scandium gallium aluminum nitride (ScGa₂Al₃N₆) (C2/m) was studied in PBEsol, where its density equals 5.276 g cm⁻³, its ⟨dNN⟩ equals 2.036 Å, its cell length a equals 5.109 Å, its cell parameter along the b axis equals 8.865 Å, its unit-cell edge length c equals 5.140 Å and its β angle of the conventional unit cell equals 109.1 deg. lithium thiogallate (LiGaS₂) (Pna2₁) was studied in PBEsol, where its density equals 2.956 g cm⁻³, its ⟨dNN⟩ equals 2.304 Å, its cell length a equals 6.501 Å, its cell parameter along the b axis equals 7.839 Å, its unit-cell edge length c equals 6.207 Å and its S–neighbour distance averaged over the 4 closest atoms equals 2.345 Å. Experiment gives it a density of 2.94 g/cm³ (calculated X-ray density) and a = 6.513, b = 7.863, c = 6.218 Å (orthorhombic Pna21, single crystal, X-ray diffraction, on the paper's own axes). Within r²SCAN, aluminum indium gallium arsenide (AlIn₃Ga₂As₆) (P1) is found to have a density of 5.215 g cm⁻³, a ⟨dNN⟩ of 2.499 Å, a cell length a of 7.208 Å, a cell parameter along the b axis of 7.210 Å, a unit-cell edge length c of 7.211 Å and an In–neighbour distance averaged over the 4 closest atoms of 2.629 Å. Within LDA, SrPbHfTiO6 (I-4) is found to have a density of 8.256 g cm⁻³, a ⟨dNN⟩ of 2.085 Å, a cell length a of 5.568 Å, a unit-cell edge length c of 8.008 Å, a Sr–neighbour distance averaged over the 12 closest atoms of 2.806 Å and a Pb–neighbour distance averaged over the 12 closest atoms of 2.808 Å. Within PBE, PtAuBiSn intermetallic (P3m1) is found to have a density of 12.51 g cm⁻³, a ⟨dNN⟩ of 2.807 Å, a Pt–neighbour distance averaged over the 8 closest atoms of 2.843 Å and an Au–neighbour distance averaged over the 8 closest atoms of 2.952 Å. Zn2PBr (P2) was studied in PBEsol, where its density equals 4.830 g cm⁻³, its ⟨dNN⟩ equals 2.343 Å, its cell length a equals 6.885 Å, its cell parameter along the b axis equals 3.959 Å, its unit-cell edge length c equals 9.145 Å and its β angle of the conventional unit cell equals 91.11 deg. Within PBEsol, Al4B4AsP5Sb2 (P1) is found to have a density of 3.731 g cm⁻³, a ⟨dNN⟩ of 2.121 Å, a cell length a of 6.397 Å, a cell parameter along the b axis of 6.979 Å, a unit-cell edge length c of 7.442 Å and a ⟨dNN⟩ for As of 2.078 Å. Within LDA, zinc-blende GeC (F-43m) is found to have a density of 5.997 g cm⁻³, a ⟨dNN⟩ of 1.967 Å, a C–neighbour distance averaged over the 4 closest atoms of 1.967 Å and a Ge–neighbour distance averaged over the 4 closest atoms of 1.967 Å.